Calculated properties

Within r²SCAN, InCuSiS4 (space group I-4) ((001) plane strained biaxially by +1%) (remark: without LO-TO splitting) is found to have a top zone-centre optical mode of 522 cm⁻¹.

Al2RhPt3Y2 (space group P3m1) was studied in PBEsol, where its cell volume per atom equals 18 Å³/atom.

Within LDA, CuGeAsTe (space group R3m) is found to have a density of states within about 0.2 eV of the Fermi energy of 0.280 states/eV per atom and an avg. Fermi velocity vF of 4.718 10⁵ m/s.

Within PBEsol, AlInAuAgS2Se2 (space group C2) is found to have an ω_max(Γ) of the simulation cell of 392.5 cm⁻¹.

Within r²SCAN, Sn4PbGeSi2 (space group Cm) (+3% biaxial strain in the (001) plane, other dimensions held) is found to have a density of states within about 0.2 eV of the Fermi energy of 0.107 states/eV per atom, a strain energy of 18.44 meV atom⁻¹ and a mean in-plane stress σ∥ (positive = tensile) of 3.056 GPa.

Ge5S2Se3 (space group I4/mmm) was studied in r2SCAN+rVV10+SOC, where its E_form equals -0.2 eV/atom.

Within HSE06, SnCdMgS3 (space group P3m1) ((11-20) plane strained biaxially by +0.5%) is found to have a computed Eg^dir of 1.784 eV, a strain energy of 0.399 meV atom⁻¹ and a mean in-plane stress σ∥ (positive = tensile) of 0.610 GPa.

Experimentally, AlLaO3 (R-3c) has a volume of 10.85 Å³/atom (diffraction). rhombohedral perovskite AlLaO3 was studied in LDA, where its cell volume per atom equals 11 Å³/atom.